Calculated properties

At the LDA level, HfSe$_2$ [R$\bar{3}$m] (at p = 2 GPa) shows a volume of 22.8 Å³/atom.
According to LDA, Ga2Al4N3As3 [Pmm2] has a volume of 15.3 Å³/atom.
Measurements on ZnS (P63mc) find a volume of 19.81 Å³/atom (4-layer polytype, diffraction). According to vdW-DF3-opt1, 4H-ZnS [P6$_3$mc] has a volume of 19.3 Å³/atom.
At the PET-MAD-S 1.6 (machine-learned potential) level, AlAuZr [F$\bar{4}$3m] shows a volume of 20.8 Å³/atom.
At the HISS level, SnIn$_2$CaO$_6$ [R3] (at p = 3 GPa) shows a volume of 12.5 Å³/atom.
According to HSE06, In$_3$Zn$_3$La$_3$EuCa$_2$ [Imm2] has a volume of 28.9 Å³/atom.
According to r2SCAN, LiNaBF$_5$ [C2/c] has a volume of 11.3 Å³/atom.
At the PET-MAD-S 1.6 (machine-learned potential) level, YCuZnAl2 [I4mm] shows a volume of 17.7 Å³/atom.
In the lab, BAs (F-43m) shows a volume of 13.63 Å³/atom (diffraction). According to r2SCAN, cubic BAs [F$\bar{4}$3m] has a volume of 13.7 Å³/atom.
At the PBEsol level, In4Al2As3P3 [P3m1] shows a volume of 24.9 Å³/atom.
According to PET-OMat-S (machine-learned potential), In$_3$Se$_2$S$_2$ [C2/m] (biaxially strained by -4.5% in the (001) plane) has a volume of 23.5 Å³/atom.
According to SevenNet-l3i5 (machine-learned potential), AlMn [Pm$\bar{3}$m] (biaxially strained by -1% in the (111) plane) has a volume of 12.6 Å³/atom.
According to HSE06+D3(BJ), TaZrSi$_2$Te$_2$ [Imma] has a volume of 20.0 Å³/atom.
In the lab, unstrained CuScO2 (P63/mmc) shows a volume of 12.79 Å³/atom (300 K, diffraction). At the r2SCAN level, 2H-CuScO$_2$ [P6$_3$/mmc] (-3% uniaxial deformation along [1$\bar{1}$00]) shows a volume of 12.5 Å³/atom.
According to WC, B$_3$As$_2$Sb [I$\bar{4}$m2] has a volume of 15.0 Å³/atom.
At the GAM level, ZrHfC [P3m1] shows a volume of 16.7 Å³/atom.
When CoSi2 (Fm-3m) at ambient pressure is measured, the volume is 12.87 Å³/atom (diffraction). At the optB88-vdW level, CoSi2 [I4/mcm] (at 3 GPa) shows a volume of 12.1 Å³/atom.
In the lab, Mg2BN2Cl (Pbca) shows a volume of 14.26 Å³/atom (diffraction). According to optB88-vdW, Mg$_2$BN$_2$Cl [C2/c] has a volume of 15.2 Å³/atom.
At the r2SCAN level, AuPt [P4/mmm] (1/1 superlattice) shows a volume of 16.3 Å³/atom.
At the r2SCAN+SOC level, ZnCdMgTe$_3$ [Imm2] shows a volume of 32.5 Å³/atom.
At the r2SCAN level, BiSrBaBr [R$\bar{3}$m] shows a volume of 42.5 Å³/atom.
In experiments on Ca2NH (Fd-3m), the volume is 16.28 Å³/atom (293 K, diffraction). According to LDA, Ca$_2$NH [R3m] has a volume of 15.2 Å³/atom.
According to OFR2, ScTiIr [P-62m] has a volume of 17.8 Å³/atom.
According to HSE06, Zn$_3$Cd$_4$S$_6$Se [R3m] (biaxially strained by -1% in the (0001) plane) has a volume of 23.2 Å³/atom.